Simulation summary

We ran r2SCAN on ordered Mn₈Sn₀.₅Ge₀.₅ (C2/m) (under uniaxial strain of +3.6% in the [010] direction) and found that its unit cell dimension a is 8.301 Å, its cell length b is 7.828 Å, its unit cell dimension c is 6.901 Å, its ρ_calc is 8.707 g/cm3, its average nearest-neighbour interatomic distance is 2.328 Å and its shortest center-to-vertex distance in the Ge coordination polyhedron is 2.553 Å.
We ran r2SCAN on Sr₃Mg₂P₄ (C2/m) (under biaxial strain of +2% in the (100) plane) and found that its unit cell dimension a is 15.96 Å, its cell length b is 4.424 Å, its unit cell dimension c is 6.985 Å, its ρ_calc is 3.176 g/cm3, its average nearest-neighbour interatomic distance is 2.682 Å and its shortest center-to-vertex distance in the Sr coordination polyhedron is 3.051 Å.
When WInO4 (Cmmm) (-2% uniaxial strain along [010]) is calculated with r2SCAN, the unit cell dimension a is 6.768 Å, the cell length b is 6.867 Å, the unit cell dimension c is 3.097 Å, the ρ_calc is 8.369 g/cm3, the average nearest-neighbour interatomic distance is 1.978 Å and the shortest center-to-vertex distance in the W coordination polyhedron is 1.896 Å.
When Ba3NiO4 (R-3c) (+0.5% biaxial strain in the (0001) plane) is calculated with PBEsol, the unit cell dimension a is 7.777 Å, the unit cell dimension c is 16.42 Å, the ρ_calc is 6.195 g/cm3, the average nearest-neighbour interatomic distance is 2.263 Å, the shortest center-to-vertex distance in the O coordination polyhedron is 1.815 Å and the maximum first-shell O–neighbour separation r_max is 2.711 Å.
We ran r2SCAN on Ti3C2N (Immm) (at 3 GPa) and found that its unit cell dimension a is 3.029 Å, its cell length b is 4.279 Å, its unit cell dimension c is 9.100 Å, its ρ_calc is 5.114 g/cm3, its average nearest-neighbour interatomic distance is 2.137 Å and its shortest center-to-vertex distance in the C coordination polyhedron is 2.135 Å.
When CuHg₂InS₄ (Cm) (under biaxial strain of -2.4% in the (100) plane) is calculated with r2SCAN, the unit cell dimension a is 15.25 Å, the cell length b is 3.942 Å, the unit cell dimension c is 6.792 Å, the ρ_calc is 6.422 g/cm3, the average nearest-neighbour interatomic distance is 2.386 Å and the shortest center-to-vertex distance in the S coordination polyhedron is 2.272 Å.
We ran r2SCAN on Ga (gallium) (R3̄m) (under biaxial strain of -2.25% in the (0001) plane) and found that its unit cell dimension a is 6.839 Å, its unit cell dimension c is 18.57 Å, its ρ_calc is 5.540 g/cm3, its average nearest-neighbour interatomic distance is 2.498 Å, its shortest center-to-vertex distance in the Ga coordination polyhedron is 2.400 Å and its maximum first-shell Ga–neighbour separation r_max is 2.665 Å. In the lab, unstrained Ga (complex, Cmce) shows a density of 5.91 g/cm³ (298 K).
When PbCd₂Se₃ (P3m1) is calculated with HSE06, the unit cell dimension a is 4.384 Å, the unit cell dimension c is 23.25 Å, the ρ_calc is 5.742 g/cm3 and the average nearest-neighbour interatomic distance is 2.707 Å.
When ZrV₂CrC₄ (R3m) is calculated with PBEsol, the unit cell dimension a is 3.014 Å, the unit cell dimension c is 29.12 Å, the ρ_calc is 6.372 g/cm3 and the average nearest-neighbour interatomic distance is 2.095 Å.
When CSe₂ (carbon diselenide) (Pnma) is calculated with HSE06+D3 (remark: doubtful: two programs disagree under rVV10), the unit cell dimension a is 9.298 Å.
We ran HSE06+D3 on C₁₂H₁₄N₄O₂ (P2₁/c) (under 6 GPa) and found that its unit cell dimension a is 7.860 Å, its cell length b is 7.711 Å, its unit cell dimension c is 8.727 Å, its ρ_calc is 1.792 g/cm3, its average nearest-neighbour interatomic distance is 1.146 Å and its shortest center-to-vertex distance in the C coordination polyhedron is 1.074 Å. In the lab, C12H14N4O2 (P21/c) shows a = 8.165, b = 8.7 Å (288 K, X-ray diffraction, on the paper's own axes).
We ran r2SCAN on ZrNbSi2Bi2 (P4mm) (+1.2% uniaxial strain along [001]) and found that its unit cell dimension a is 3.757 Å, its unit cell dimension c is 8.784 Å, its ρ_calc is 8.817 g/cm3, its average nearest-neighbour interatomic distance is 2.793 Å, its shortest center-to-vertex distance in the Si coordination polyhedron is 2.656 Å and its maximum first-shell Si–neighbour separation r_max is 2.814 Å.
We ran r2SCAN on AuIn₂ (Pnma) (under biaxial strain of +0.8% in the (100) plane) and found that its unit cell dimension a is 7.450 Å, its cell length b is 4.208 Å, its unit cell dimension c is 8.687 Å, its ρ_calc is 10.41 g/cm3, its average nearest-neighbour interatomic distance is 2.843 Å and its shortest center-to-vertex distance in the In coordination polyhedron is 2.765 Å. In the lab, unstrained AuIn2 (Fm-3m) shows a density of 10.3 g/cm³.
When Nb4Mn3Fe (Pmmm) (+1.6% biaxial strain in the (010) plane) is calculated with PBEsol, the unit cell dimension a is 3.080 Å, the cell length b is 4.205 Å, the unit cell dimension c is 8.669 Å, the ρ_calc is 8.759 g/cm3, the average nearest-neighbour interatomic distance is 2.606 Å and the shortest center-to-vertex distance in the Mn coordination polyhedron is 2.606 Å.
When Sr₂Ni₃Sb₄ (P4̄m2) is calculated with r2SCAN, the unit cell dimension a is 4.417 Å, the unit cell dimension c is 10.68 Å, the ρ_calc is 6.681 g/cm3 and the average nearest-neighbour interatomic distance is 2.701 Å.
We ran PBEsol on TiWMoCo (Imm2) (under uniaxial strain of -0.5% in the [010] direction) and found that its unit cell dimension a is 3.142 Å, its cell length b is 4.231 Å, its unit cell dimension c is 8.570 Å, its ρ_calc is 11.27 g/cm3, its average nearest-neighbour interatomic distance is 2.635 Å and its shortest center-to-vertex distance in the W coordination polyhedron is 2.635 Å.
We ran r2SCAN on CdHgZn₃Se₅ (Imm2) (under biaxial strain of +1% in the (001) plane) and found that its unit cell dimension a is 4.164 Å, its cell length b is 4.165 Å, its unit cell dimension c is 29.24 Å, its ρ_calc is 5.921 g/cm3, its average nearest-neighbour interatomic distance is 2.510 Å and its shortest center-to-vertex distance in the Cd coordination polyhedron is 2.643 Å.
When ordered HgSe₀.₆Te₀.₄ (Imm2) (under 1 GPa) is calculated with r2SCAN, the unit cell dimension a is 4.466 Å, the cell length b is 22.30 Å, the unit cell dimension c is 6.276 Å, the ρ_calc is 7.942 g/cm3, the average nearest-neighbour interatomic distance is 2.685 Å and the shortest center-to-vertex distance in the Hg coordination polyhedron is 2.647 Å.
When V₃Te₂Se₄ (Cm) is calculated with r2SCAN+D3(BJ), the unit cell dimension a is 13.79 Å, the cell length b is 3.398 Å, the unit cell dimension c is 8.775 Å, the ρ_calc is 6.281 g/cm3, the average nearest-neighbour interatomic distance is 2.470 Å and the conventional unit-cell parameter β is 111.4 deg.
We ran r2SCAN+rVV10 on Mo₄SnS₆Se₄ (P3m1) (under 0.5 GPa) and found that its unit cell dimension a is 3.383 Å, its unit cell dimension c is 29.81 Å, its ρ_calc is 5.680 g/cm3, its average nearest-neighbour interatomic distance is 2.479 Å and its average of the 6 shortest interatomic distances from the Mo site is 2.483 Å.
We ran r2SCAN on CaFeO₂ (P4/mmm) and found that its unit cell dimension a is 3.881 Å, its unit cell dimension c is 3.165 Å, its ρ_calc is 4.456 g/cm3 and its average nearest-neighbour interatomic distance is 2.081 Å. Measurements on it find a = 3.891, c = 3.354 Å (diffraction).
When ordered Sn₀.₂Si₀.₈ (I4̄m2) (under biaxial strain of -1% in the (001) plane) is calculated with r2SCAN, the unit cell dimension a is 3.956 Å, the unit cell dimension c is 28.65 Å, the ρ_calc is 3.422 g/cm3, the average nearest-neighbour interatomic distance is 2.409 Å, the shortest center-to-vertex distance in the Sn coordination polyhedron is 2.546 Å and the maximum first-shell Sn–neighbour separation r_max is 2.546 Å.
When MoWCoNi₂Si₄ (C2) (under 12 GPa) is calculated with r2SCAN, the unit cell dimension a is 6.570 Å, the cell length b is 11.95 Å, the unit cell dimension c is 6.574 Å, the ρ_calc is 7.974 g/cm3, the average nearest-neighbour interatomic distance is 2.287 Å and the shortest center-to-vertex distance in the Co coordination polyhedron is 2.238 Å.
We ran r2SCAN on HfNiGe₂ (Pmn2₁) (under biaxial strain of -1.5% in the (100) plane) and found that its unit cell dimension a is 3.923 Å, its cell length b is 5.978 Å, its unit cell dimension c is 5.357 Å, its ρ_calc is 10.11 g/cm3, its average nearest-neighbour interatomic distance is 2.466 Å and its shortest center-to-vertex distance in the Ge coordination polyhedron is 2.399 Å.